First-principles data

Formula & Symmetry & Functional & Remark & Result & lab value \\
\hline
Fe2AuAl3 & P4/mmm & r²SCAN & - & magnetic moment 0.00 μB/atom & - \\
Sn3Pd12Ca & P4/mmm, tetragonal & r²SCAN & - & minimum Pd–Sn interatomic distance 2.78 Å; dNN(Pd–Pd) 2.80 Å; minimum Ca–Pd interatomic distance 2.85 Å & - \\
GaH4Br & P1 & r2SCAN+rVV10 & - & energy above hull (E_hull) 89 meV per atom; cohesive energy Ec 2.43 eV per atom; density 2.45 g/cm³ & - \\
ZnH4C4O4 & C2, monoclinic & r²SCAN & - & cell volume per atom 10.5 Å³/atom & volume = 10.35 Å³/atom (293 K, diffraction) \\
C13H7CdNO5 & P-1 & HSE & - & computed direct gap Eg^dir 4.00 eV; computed Eg (with SOC) 3.97 eV & - \\
SrRhIr2Ga4 & R-3m & r²SCAN & - & CIE L* 78; redness (a*) -3; b* 9; CIELAB chroma C* 9 & - \\
GaInS3 & P61, hexagonal & r²SCAN & - & bulk modulus 32 GPa & - \\
Co3La3Sb & P21/m, monoclinic & r²SCAN & - & density of states at the Fermi energy 0.66 per eV per atom & - \\
NiPtTe4 & P2/m & r2SCAN+rVV10 & - & Ni 3d electron count per atom (filled states) 8.8; centroid of the occupied Ni 3d PDOS (EF = 0) -2.53 eV; Pt 5d electron count per atom (filled states) 8.8; centroid of the occupied Pt 5d PDOS (EF = 0) -4.29 eV; Te 5s electron count per atom (filled states) 1.9; centroid of the occupied Te 5s PDOS (EF = 0) -11.90 eV & - \\
Ag5In2Ga4 & C2/m & r²SCAN & - & cell volume per atom 19.2 Å³/atom & - \\
Cs3Ac2NpTe6 & C2/m & r2SCAN+rVV10 & - & magnitude of the Np spin magnetic moment with spin-orbit coupling 3.73 μ_B; total spin magnetization with SOC 3.88 μB per formula unit & - \\
V6RhGa & Pm-3 & r²SCAN & metallic, and in good metals electrons carry most of the heat & electronic thermal conductivity from the Wiedemann–Franz law at room temperature 7.6 W/mK; K/G 2.20; longitudinal wave speed cL 6.72 km/s; transverse wave speed cT 3.58 km/s; Debye-averaged speed of sound 4.00 km/s; Debye characteristic temperature 501 K; minimum lattice thermal conductivity 1.4 W/mK & - \\